Calculated properties

delafossite LaCuO2 (space group R-3m), +3% biaxial strain in the (11-20) plane by MS1 → computed smallest valence-to-conduction band gap at the same k-point 2.964 eV
monoclinic In3GaAl2As5P (space group Cm) by MS0 → directional harmonic mean hole mass ⟨1/mh*⟩⁻¹ 0.161 m0, median optical transition energy E_med 4.246 eV
tetragonal CdIn2GeSb4 (space group I-42m) by PBEsol → computed bandgap 0.00 eV
CO2 (space group Pbcn), at 1.5 GPa by r2SCAN → conduction-band effective mass 0.71 m0
PdIr6Sn4 (space group P3m1), on the lattice of PdNi6Sn4 by PBEsol → avg. NN distance rNN 2.510 angstrom, avg. 1NN shell distance (Ir site) 2.731 angstrom
LaF3 (space group P63/mmc) by TASK → photon energy at which the absorption coefficient reaches 10 μm⁻¹ 8.171 eV, optical reflectance for 589 nm light 4.910 %, refractive index n (λ = 589 nm) 1.569, Im(ñ) at 589 nm 0.000, refractive index n (λ = 193 nm) 1.695, Im(ñ) at 193 nm 0.000 [experiment: LaF3 (P-3c1): refractive index 1.615 (single crystal, at 442 nm, 300 K)]
BaPb2Te3 (space group P-3m1), +0.5% biaxial strain in the (0001) plane by HSE06 → average volume per atom 37.6 A^3/atom
CeFe2Ga3 (space group P6/mmm) by PET-OMat-S (machine-learned potential) → highest Γ-point phonon frequency of the simulation cell 304.3 1/cm
ScRh4Al3 (space group R-3m) by r2SCAN → B0 195 GPa
TlAuSe (space group Cmcm) by HSE06 → computed bandgap 1.06 eV
monoclinic CaCu2Sn2 (space group C2/m) by SevenNet-0 (machine-learned potential) → formation enthalpy -0.33 eV atom⁻¹
orthorhombic In6P4SbAs (space group C222) by PBEsol → VRH shear modulus G 27.83 GPa, Young's modulus E in the Hill approximation 72.19 GPa, Poisson's ratio νH in the Hill approximation 0.297, calculated Vickers hardness (empirical relation) 4.203 GPa, polycrystalline longitudinal elastic wave velocity vl 4.333 km/s, transverse acoustic velocity vT in polycrystalline form 2.329 km/s
rhombohedral NaSbTe2 (space group R3m) by PBEsol → computed bandgap 0.42 eV [experiment: NaSbTe2 (alloy, Fm-3m): band gap 0.47 eV]
monoclinic Pb4Hg2SeTe5 (space group Cm) by MACE-MPA-0 (machine-learned potential) → formation enthalpy -0.28 eV atom⁻¹
orthorhombic YSc2In2N5 (space group Immm) by MACE-MPA-0 (machine-learned potential) → energy relative to the ordered Imm2 structure -6.416 meV/atom
tetragonal LiAg2TaSe4 (space group P-42m) by PBEsol → average volume per atom 28.7 A^3/atom
hexagonal Ti2ZnN (space group P6_3/mmc), +1.12% shear strain between [0001] and [11-20] by vdW-DF → computed bandgap 0.00 eV
monoclinic NaSnCl3 (space group Pm) by HSE06 → density ρ 2.453 g cm⁻³, avg. NN distance rNN 2.676 angstrom, lattice parameter along the a axis 5.684 angstrom, lattice parameter b 4.319 angstrom, cell length c 7.061 angstrom, β (conventional cell) 104.4 °
cubic Zn3SnS4 (space group Pm-3m) by r2SCAN → formation enthalpy -0.54 eV atom⁻¹
Mo4Ni (space group Fmmm) by LDA (remark: doubtful: it includes the strain energy of another functional's geometry) → formation enthalpy 0.05 eV atom⁻¹
Sr2Zn3Ga4Pb (space group P-4m2), +1.6% uniaxial strain along [110] by r2SCAN → average volume per atom 22.1 A^3/atom
trigonal NaTlHg2Sb2 (space group P-3m1) by PBEsol → density ρ 8.619 g cm⁻³, avg. NN distance rNN 2.986 angstrom, lattice parameter along the a axis 4.785 angstrom, cell length c 8.473 angstrom, average distance from the Na site to its 12 nearest neighbors 3.373 angstrom
monoclinic CsScH2P2O8 (space group P2_1/c), +3% uniaxial strain along [100] by r2SCAN → lowest zone-center optical phonon frequency (negative if imaginary) 36.11 1/cm, one-third of the trace of the high-frequency dielectric tensor 2.711, long-wavelength index of refraction (isotropic average) 1.646
LaCoSn (space group P4/nmm) by LDA → total magnetic moment per atom 0.16 μB per atom